## NbV₂Co₃Sb₃ (No. 44)
PBE results
E_form: -0.2 eV per atom

## Li₂NiMnO₄ (No. 1)
r2SCAN+U results
E_form: -1.9 eV per atom

## NiRh2Ir (I-4m2)
PBEsol results
theoretical bandgap: 0.0 eV

## MnVO(PO₄) (No. 15)
r²SCAN results
theoretical density: 3.98 g/cc
atomization energy per atom: 5.62 eV per atom

## CuAl2PN4 (I-42m)
r²SCAN results
net magnetic moment μ: 0.0 μ_B/atom

## arsenolite (arsenious oxide) (No. 227)
r2SCAN+rVV10 results
volume per atom: 16 Å^3/atom
observed: volume 16.97 Å³/atom (295 K, diffraction)

## CrNbO₄ (chromium orthoniobate) (No. 65)
r2SCAN+rVV10 results
volume per atom: 11 Å^3/atom

## Tl2AgSbSe4 (I-42m)
r2SCAN+rVV10 results
B_0: 30 GPa